Formula; Space group; System; Functional; Remark; Result; measured
Be3ZnO4; I-42m; +1.5% biaxial strain in the (001) plane; PBE; -; "mean electronic relative permittivity 3.455; long-wavelength refractive index (mean over directions) 1.859; birefringence (extraordinary less ordinary index) -0.005"; -
ordered Sc₀.₅In₀.₅N; P4/mmm; -; LDA; doubtful; mean electronic relative permittivity 10.93; -
beta-Si3N4; P63/m; -; PBEsol; -; mean electronic relative permittivity 4.327; electronic permittivity = 4
defect chalcopyrite ZnIn₂Se₄; -; -; PBEsol; doubtful; "mean electronic relative permittivity 8.475; long-wavelength refractive index (mean over directions) 2.911"; ZnIn2Se4 (I-4): electronic permittivity = 6.84 (film, nanostructure, transmittance and reflectance)
orthorhombic FeS₂; -; -; PBE; doubtful; "mean electronic relative permittivity 20.26; long-wavelength refractive index (mean over directions) 4.501"; "FeS2 (Pa-3): electronic permittivity = 21.32 (infrared reflectivity oscillator fit); FeS2 (pyrite type, Pa-3): refractive index = 2.5 (at 496 nm)"
CsCl-type NaI; -; -; LDA; -; "mean electronic relative permittivity 3.984; long-wavelength refractive index (mean over directions) 1.996; birefringence (extraordinary less ordinary index) 0.000"; "NaI (Fm-3m): refractive index = 1.85 (single crystal); NaI (NaCl type, Fm-3m): electronic permittivity = 2.91"
ordered Ga₀.₅Al₀.₅As; P3m1; -; PBE; doubtful; "mean electronic relative permittivity 12.24; long-wavelength refractive index (mean over directions) 3.499"; -
TiO₂-II; -; -; PBEsol; -; "mean electronic relative permittivity 7.440; long-wavelength refractive index (mean over directions) 2.728"; "TiO2 (anatase, I41/amd): refractive index = 2.54 (at 589 nm, mean of principal indices); TiO2 (rutile, P42/mnm): electronic permittivity = 7 (single crystal, direction not clearly stated)"
LiOH; P4/nmm; under uniaxial strain of +0.75% in the [100] direction; LDA; -; "mean electronic relative permittivity 2.425; long-wavelength refractive index (mean over directions) 1.557"; unstrained LiOH (P4/nmm): refractive index = 1.46 (at 589 nm)
NaCl-type BeS; -; -; PBE; -; "mean electronic relative permittivity 9.001; long-wavelength refractive index (mean over directions) 3.000; birefringence (extraordinary less ordinary index) 0.000"; -
GaAs; F-43m; with the lattice vectors of GaP; PBEsol; -; "mean electronic relative permittivity 11.98; long-wavelength refractive index (mean over directions) 3.462; birefringence (extraordinary less ordinary index) 0.000"; "unstrained GaAs (F-43m): refractive index = 3.3 (below the gap); unstrained GaAs (cubic, F-43m): electronic permittivity = 10.9"
zinc-blende AlAs; F-43m; -; PBE; -; mean electronic relative permittivity 9.562; electronic permittivity = 8.16 (300 K)
K₅NaSe₃; P-62m; -; PBEsol; doubtful; "mean electronic relative permittivity 4.010; long-wavelength refractive index (mean over directions) 2.002"; -
BaScGeH; P3m1; on the lattice of BaAlGeH; PBEsol; doubtful; "mean electronic relative permittivity 14.37; long-wavelength refractive index (mean over directions) 3.790"; -
CaHI; P6₃/mmc; -; LDA; -; mean electronic relative permittivity 5.198; -
Cs₂PdI₆; I4/mmm; -; PBE; doubtful; "mean electronic relative permittivity 6.801; long-wavelength refractive index (mean over directions) 2.608"; -